Computed values

## tetragonal RuU2C2 [I4/mmm, #139]
r2SCAN results
mean atomic volume: 15 Å3/atom

## cubic neptunium dioxide [Fm-3m, #225]
r2SCAN results
mean atomic volume: 13 Å3/atom
lab value: volume 13.37 Å³/atom (diffraction)

## monoclinic K2VF5·H2O [C2/c, #15]
r²SCAN+U results
mean atomic volume: 14 Å3/atom
lab value: volume 13.87 Å³/atom (293 K, diffraction)

## Pm3Y2S4 [P-3m1]
r²SCAN+rVV10 results
mean atomic volume: 24 Å3/atom

## tetragonal V2BiKO6 [I4mm, #107]
r²SCAN+U results
mean atomic volume: 13 Å3/atom

## CaThPd6 [Fm-3m]
r2SCAN results
mean atomic volume: 18 Å3/atom

## rhombohedral InCu6Mn [R-3m, #166]
r2SCAN results
mean atomic volume: 13 Å3/atom

## rhombohedral lead iron tantalate [R3m, #160]
r²SCAN+U results
mean atomic volume: 13 Å3/atom

## cubic rubidium silver bismuth chloride [Fm-3m, #225]
r²SCAN+rVV10 results
mean atomic volume: 30 Å3/atom

## orthorhombic lithium zinc silicate [Cmc2_1, #36]
r2SCAN results
mean atomic volume: 10 Å3/atom

## monoclinic ZrHfSr2O6 [P2_1/c, #14], no spin
r2SCAN results
mean atomic volume: 14 Å3/atom

## cubic Nb3N4 [I-43d, #220]
r2SCAN results
mean atomic volume: 10 Å3/atom

## VOF3 [Cmcm]
r²SCAN+D4 results
mean atomic volume: 12 Å3/atom
lab value: VOF3 (P21/c): volume 13.02 Å³/atom (183 K, diffraction)

## cubic PbLa3 [Pm-3m, #221]
r2SCAN results
mean atomic volume: 33 Å3/atom

## cubic IrTa [Pm-3m, #221]
PBE results
mean atomic volume: 17 Å3/atom
lab value: IrTa (Pmma): volume 15.47 Å³/atom (diffraction)

## trigonal Be2ZrSi2 [P-3m1, #164]
r2SCAN results
mean atomic volume: 15 Å3/atom